According to WC, CaCd2Ag2 (space group I4/mmm) has a near-Fermi-level density of states (DOS, window half-width ≈ 0.2 eV) of 0.458 states/eV per atom. According to r²SCAN, ZnLaAg2 (space group R-3m) (on the lattice of MgLaAg2) has a near-Fermi-level density of states (DOS, window half-width ≈ 0.2 eV) of 0.761 states/eV per atom and a Fermi velocity averaged over the Fermi surface of 4.872 10⁵ m/s. According to r²SCAN+SOC, HfAuCu4 (space group F-43m) (+1% biaxial strain in the (001) plane) has a near-Fermi-level density of states (DOS, window half-width ≈ 0.2 eV) of 0.500 states/eV per atom, a strain energy per atom of 2.330 meV/atom and a mean in-plane stress σ$_∥$ (positive = tensile) of 2.688 GPa. According to HSE, tetragonal CaMg$_2$Pt$_2$ (space group I4/mmm) has a near-Fermi-level density of states (DOS, window half-width ≈ 0.2 eV) of 0.292 states/eV per atom, a VRH shear modulus G of 26.10 GPa, an E$_{VRH}$ of 70.37 GPa, a C$_{11}$ of 96.39 GPa, a C$_{12}$ of 55.74 GPa and a C$_{13}$ of 66.91 GPa. According to GGA-PBEsol, rhombohedral Ge$_6$SiC (space group R3m) (-1% strain applied along the [0001] axis) has a near-Fermi-level density of states (DOS, window half-width ≈ 0.2 eV) of 0.081 states/eV per atom, a strain energy per atom of 1.097 meV/atom and a σ (uniaxial, tension positive) of -1.788 GPa. At the MS-B86bl level, orthorhombic Co$_4$ZrTaSi$_4$ (space group Cmmm) (under biaxial strain of -1.6% in the (001) plane) shows a near-Fermi-level density of states (DOS, window half-width ≈ 0.2 eV) of 0.395 states/eV per atom, a strain energy per atom of 10.10 meV/atom and a mean in-plane stress σ$_∥$ (positive = tensile) of -7.901 GPa. At the optB86b-vdW level, rhombohedral Hf$_2$ZnN (space group R$\bar{3}$m) (under biaxial strain of +2.4% in the (0001) plane) shows a near-Fermi-level density of states (DOS, window half-width ≈ 0.2 eV) of 0.394 states/eV per atom, a Fermi velocity averaged over the Fermi surface of 4.475 10⁵ m/s, a strain energy per atom of 14.70 meV/atom and a mean in-plane stress σ$_∥$ (positive = tensile) of 6.476 GPa. At the optB86b-vdW level, gold (Au) (+1.5% strain applied along the [111] axis) shows a near-Fermi-level density of states (DOS, window half-width ≈ 0.2 eV) of 0.288 states/eV per atom, a Fermi velocity averaged over the Fermi surface of 13.36 10⁵ m/s, a free-carrier plasma energy averaged over all directions of 8.864 eV, an in-plane Drude plasma frequency of 8.891 eV, a Drude ħω_p (c-axis component) of 8.811 eV and a direction-averaged ρλ of 8.505 10⁻¹⁶ Ω m². Measurements on unstrained Au (Fm-3m) find a plasma energy of 8.83 eV (optical constants), a plasma energy of 9.1 eV (Drude plasma energy) and a plasma energy of 9.03 eV (Drude fit by eye to infrared optical constants). At the HISS level, hexagonal NbRuB (space group P$\bar{6}$2m) shows a near-Fermi-level density of states (DOS, window half-width ≈ 0.2 eV) of 0.444 states/eV per atom. At the GGA-PBEsol level, MnP-type nickel germanide shows a near-Fermi-level density of states (DOS, window half-width ≈ 0.2 eV) of 0.304 states/eV per atom. At the HISS level, hexagonal Ti$_3$Co$_2$Ir$_3$ (space group P$\bar{6}$2m) (-3.6% strain applied along the [0001] axis) shows a near-Fermi-level density of states (DOS, window half-width ≈ 0.2 eV) of 0.694 states/eV per atom, a strain energy per atom of 20.32 meV/atom and a σ (uniaxial, tension positive) of -13.95 GPa. At the HSE level, In3BP3As (space group R3m) shows a near-Fermi-level density of states (DOS, window half-width ≈ 0.2 eV) of 0.029 states/eV per atom. According to vdW-DF3-opt1, rhombohedral Ca$_2$Ag$_3$Sn (space group R$\bar{3}$m) has a near-Fermi-level density of states (DOS, window half-width ≈ 0.2 eV) of 0.497 states/eV per atom. According to HSE12s+SOC, monoclinic ordered SrNiRuSi$_{1.5}$Ge$_{0.5}$ (space group C2) (under biaxial strain of +1.5% in the (001) plane) has a near-Fermi-level density of states (DOS, window half-width ≈ 0.2 eV) of 0.243 states/eV per atom, a strain energy per atom of 4.573 meV/atom and a mean in-plane stress σ$_∥$ (positive = tensile) of 2.679 GPa. According to r²SCAN+SOC, LuHfN (space group P-6m2) (on the lattice of ScHfN) has a near-Fermi-level density of states (DOS, window half-width ≈ 0.2 eV) of 0.332 states/eV per atom. At the r²SCAN level, orthorhombic Sr$_2$Au$_3$Ga (space group Pmm2) shows a near-Fermi-level density of states (DOS, window half-width ≈ 0.2 eV) of 0.514 states/eV per atom, a VRH shear modulus G of 19.15 GPa, an E$_{VRH}$ of 51.57 GPa, a Poisson's ratio (Voigt–Reuss–Hill average) of 0.346, a longitudinal sound velocity v$_l$ (polycrystalline) of 2.990 km s⁻¹ and a polycrystalline transverse sound velocity of 1.449 km s⁻¹. According to revTPSS, tetragonal ordered Zr$_{0.5}$Ti$_{0.5}$NbSi (space group P4mm) has a near-Fermi-level density of states (DOS, window half-width ≈ 0.2 eV) of 0.482 states/eV per atom. According to r²SCAN, TiTaCo2Si2 (space group Amm2) has a near-Fermi-level density of states (DOS, window half-width ≈ 0.2 eV) of 0.649 states/eV per atom. According to GGA-PBEsol, tetragonal Hf$_2$TaAu (space group P4/mmm) has a near-Fermi-level density of states (DOS, window half-width ≈ 0.2 eV) of 0.908 states/eV per atom, a Fermi velocity averaged over the Fermi surface of 4.218 10⁵ m/s, a free-carrier plasma energy averaged over all directions of 5.416 eV, an in-plane Drude plasma frequency of 5.762 eV, a Drude ħω_p (c-axis component) of 4.646 eV and a direction-averaged ρλ of 8.423 10⁻¹⁶ Ω m². At the HSE level, rhombohedral Ag$_2$Ni$_3$In (space group R$\bar{3}$m) shows a near-Fermi-level density of states (DOS, window half-width ≈ 0.2 eV) of 0.406 states/eV per atom. At the HSE12 level, orthorhombic RuRhPtAl$_3$ (space group Amm2) (under biaxial strain of -1.5% in the (001) plane) shows a near-Fermi-level density of states (DOS, window half-width ≈ 0.2 eV) of 0.134 states/eV per atom, a strain energy per atom of 8.316 meV/atom and a mean in-plane stress σ$_∥$ (positive = tensile) of -6.702 GPa. According to HSE, cubic PdGeTe (space group F$\bar{4}$3m) has a near-Fermi-level density of states (DOS, window half-width ≈ 0.2 eV) of 0.103 states/eV per atom, a VRH shear modulus G of 22.33 GPa, an E$_{VRH}$ of 61.85 GPa, a C$_{11}$ of 127.0 GPa, a C$_{12}$ of 71.13 GPa and a C$_{44}$ of 19.22 GPa. At the HSE level, orthorhombic Zr$_2$Co$_2$Ag (space group Immm) (under biaxial strain of +0.75% in the (001) plane) (remark: doubtful: it relaxed to a cell whose proportions differ from the given one's by over 8%) shows a near-Fermi-level density of states (DOS, window half-width ≈ 0.2 eV) of 0.546 states/eV per atom, a spin polarisation in the vicinity of the Fermi level of -11.10 %, a largest atomic spin magnetic moment of 1.718 μ_B, a strain energy per atom of 0.915 meV/atom and a mean in-plane stress σ$_∥$ (positive = tensile) of 1.060 GPa. At the r²SCAN level, orthorhombic BaMg$_2$Zn$_2$ (space group Cmmm) (remark: doubtful) shows a near-Fermi-level density of states (DOS, window half-width ≈ 0.2 eV) of 0.554 states/eV per atom.